| crystal | symmetry | observed | theory | remark | highest-frequency Γ mode without LO–TO splitting [cm⁻¹] |
|---|---|---|---|---|---|
| calcium vanadium oxide (Ca2V3O8) | C2/m, monoclinic | - | DFT-HSE06 | without LO-TO splitting | 743 |
| Ruddlesden-Popper distrontium titanate | I4/mmm, tetragonal | highest zone-centre phonon = 578 cm⁻¹ (powder, Raman) | DFT-r2SCAN | without LO-TO splitting | 565 |
| Mg3V2O8 | Cmce | - | DFT-r2SCAN | without LO-TO splitting | 926 |
| CaGeO3 (calcium metagermanate) | C2/c, monoclinic | - | DFT-r2SCAN | without LO-TO splitting | 915 |